Calculated properties

compound, symmetry, system, measured, functional, remark, result
UO₃, P2₁2₁2₁, -, UO3 (Pm-3m): volume 17.82 Å³/atom (diffraction), GGA-PBEsol, -, V/N 13.2 Å³ per atom
Cd2ZnS3, Pmn21, "neutral Cd vacancy (site 2 of 2), 24-atom cell", -, r²SCAN, "doubtful: the moment doesn't fit the electron count, so bands are partly filled on this k-mesh", net spin magnetic moment per cell 1.564 Bohr magnetons; largest atomic spin magnetic moment 0.282 Bohr magnetons
AlNi₂V, P4/mmm, "(110) facet, 3.7 Å film", -, GGA-PBEsol, -, magnetization M 0.19 μB per atom
Rh3Mg2In, P4/mmm, -, -, HSEsol, -, calculated bandgap 0.00 eV
Hf2TaSe3Te3, P3m1, "neutral Te interstitial, 36-atom cell, from the pure elements", -, TM, doubtful: it includes the strain energy of another functional's geometry, ΔE_f 1.31 eV
Cu₂TeBr₆, R-3, "two-dimensional crystal, 2 layers", -, r2SCAN+D3(BJ), -, electron affinity 4.54 eV
Pd₅NiCo₂, P2/m, -, -, GGA-PBEsol, -, electronic density of states near the Fermi level (within about 0.4 eV) 1.256 states/eV per atom; spin polarisation in the vicinity of the Fermi level -55.05 %; largest atomic spin magnetic moment 1.962 Bohr magnetons; energy relative to the composition-weighted average of CoNi₃ and CoPd₃ in their R-3m forms 33.30 meV atom⁻¹
Zn₃Pd₂Sc, P6/mmm, "In replacing Zn, 1 in 18", -, r²SCAN, -, cell length a 5.096 Å; unit-cell edge length c 4.317 Å; mean distance between the dopant and its 8 nearest neighbours 2.690 Å; relative change in volume per atom 1.403 %
PdAu2Sn2Sb2, C2/m, -, -, r²SCAN, -, V/N 23.3 Å³ per atom
NiSrSi₂, R3m, "(11-20) facet, 3.9 Å film", -, HSE, doubtful, electron affinity 3.25 eV
L12 Fe3Ga, Pm-3m, "Hg substituting for Ga, 12.5% Hg", -, PBEsol+DMFT, -, largest long-lived d-shell local moment in the paramagnetic state 1.848 Bohr magnetons; maximum short-time (τ = 0) d-shell moment 2.360 Bohr magnetons
Bi₂ZnF₈, C2/m, -, -, HLE16, -, calculated minimum direct energy gap 6.288 eV
In2GaAlAs4, P-4m2, "neutral In vacancy, 32-atom cell", -, HLE17, -, calculated width of the largest electronic gap close to E_F 0.492 eV; calculated electronic gap between occupied and empty levels 0.000 eV
Pd6AuSn12, R-3, "neutral Pd vacancy, 38-atom cell, from the pure elements", -, r²SCAN, doubtful, ΔE_f 1.48 eV
W₃NbS₈, Pm, -, -, rev-vdW-DF2, -, electronic density of states near the Fermi level (within about 0.4 eV) 0.274 states/eV per atom
Ni₃Sr₂, Immm, "(100) facet, 6.3 Å film", -, DFT-LDA, -, electronic density of states near the Fermi level (within about 0.2 eV) 1.233 states/eV per atom